Crystal & Symmetry & System & Functional & Remark & Highest phonon wavenumber at q = 0 (without LO–TO splitting) [1/cm] & experimental value \\
\hline
B20 OsSi & - & - & MACE-MPA-0 (machine-learned potential) & without LO-TO splitting & 447 & - \\
In$_{4}$TeSe$_{2}$S & R3m & - & DFT (LDA) & without LO-TO splitting & 255 & - \\
Ba2ZrTiO6 & Fm-3m & +0.5% uniaxial strain along [110] & DFT-PBEsol & without LO-TO splitting & 776 & - \\
Lu$_{2}$GaAlO$_{6}$ & R3 & - & PBE+D3 & without LO-TO splitting & 684 & - \\
wurtzite HgS & - & -3.6% uniaxial deformation along [11$\bar{2}$0] & DFT-PBE & without LO-TO splitting & 270 & unstrained HgS (P3121): highest zone-centre phonon 342 cm⁻¹ (Raman and infrared spectroscopy) \\
InAlO$_{3}$ & R3m & +0.8% uniaxial deformation along [0001] & DFT-PBE & without LO-TO splitting & 621 & - \\
Sn2AuIn & Fm-3m & - & PET-OMat-S (machine-learned potential) & without LO-TO splitting & 91 & - \\
Sb$_{2}$SeTe$_{2}$ & - & nanosheet, in-plane strain: -3%, biaxial & DFT-PBEsol & without LO-TO splitting & 201 & - \\